DFT results

Crystal & Symmetry & Case & Functional & Result & expt. \\
\hline
ordered GeS0.25Se0.75 & Pm, No. 6 & - & rev-vdW-DF2 & calculated smallest direct gap 0.986 eV & - \\
TiMo4Cr3N8 & P3m1 & - & PBEsol & DOS near E_F (about ±0.4 eV) 0.538 states/eV per atom & - \\
Sb2Te3 & - & sheet, +1.6% uniaxial strain along a shortest lattice vector & HSE06@PBE & calculated smallest direct gap 1.126 eV & - \\
MgBi2TiO6 & R-3, No. 148 & +3% biaxial strain in the (0001) plane & B3LYP & calculated bandgap 4.22 eV & - \\
ordered Ge2.5Si0.5N4 & I-4, No. 82 & -4.5% biaxial strain in the (100) plane & r2SCAN & calculated smallest direct gap 2.958 eV & - \\
rhombohedral BaTiO3 & R3m, No. 160 & -1.6% biaxial strain in the (10-10) plane & CHGNet 0.3.0+D3(BJ) (machine-learned potential) & volume 13.0 Å^3/atom & unstrained BaTiO3 (R3m): volume 12.84 Å³/atom (diffraction) \\
Nb4P2O & P-6m2, No. 187 & on the lattice of V4P2O & PBEsol & DOS near E_F (about ±0.2 eV) 0.630 states/eV per atom & - \\
AgCu3O2 & Cmce, No. 64 & - & r2SCAN+D3(BJ) & directionally averaged hole effective mass (harmonic mean) 0.522 m₀ & - \\